Simulation summary

[TASK] trigonal ordered In0.5Ga0.5O [P3m1]: calculated smallest direct gap = 1.120 eV
[DFT-HSE06] MgCd3Hg2Te6 [P3m1], +3.6% uniaxial strain along [1-100]: calculated smallest direct gap = 0.748 eV
[evGW0@r2SCAN] Sr4HfGe3O12 [P-1]: calculated smallest direct gap = 4.787 eV
[HSEsol] RbBaP [P63/mmc]: calculated smallest direct gap = 1.457 eV, directionally averaged hole effective mass (harmonic mean) = 0.243 m_e
[r2SCAN+SOC] Pb4S2SeTe [I-4m2], at 1.5 GPa (remark: doubtful: the gap is so narrow that the bands may be crossed or inverted): calculated smallest direct gap = 0.090 eV
[DFT-HSE06] tetragonal magnesium boron nitride (Mg3BN3) [P4/mmm]: calculated smallest direct gap = 1.555 eV
[DFT (LDA)] chalcopyrite ZnSnP2 [I-42d]: calculated smallest direct gap = 0.697 eV; vs experiment: band gap 1.45 eV (chalcopyrite)
[DFT-PBEsol] Rb2LiSbCl6 [Fm-3m], on the lattice of Rb2LiAlCl6: calculated smallest direct gap = 3.377 eV
[DFT-HSE06] orthorhombic lead zinc sulfide (PbZnS2) [Pmn21]: calculated smallest direct gap = 2.893 eV
[DD-PBE0] hexagonal AsSBr [P63mc]: calculated smallest direct gap = 2.007 eV
[DFT-HSE06] trigonal scandium aluminum nitride (ScAl5N6) [P31m], on the lattice of GaAl5N6: calculated smallest direct gap = 5.529 eV
[r2SCAN+SOC] rhombohedral Al7As5Sb2 [R3m]: calculated smallest direct gap = 0.922 eV
[N12] tetragonal K2TaSCl5 [I4mm]: calculated smallest direct gap = 2.201 eV
[mBJ] ZnAl2Se4 [I-42m], +2% biaxial strain in the (110) plane, other dimensions held: calculated smallest direct gap = 2.822 eV; vs experiment: ZnAl2Se4 (I-4): band gap 3.52 eV (at 13 K, by optical spectroscopy, on a single crystal)
[sX-LDA] trigonal magnesium zinc selenide (MgZn2Se3) [P3m1]: calculated smallest direct gap = 2.434 eV
[TASK] ZrSn3S6Se2 [R-3m]: calculated smallest direct gap = 1.400 eV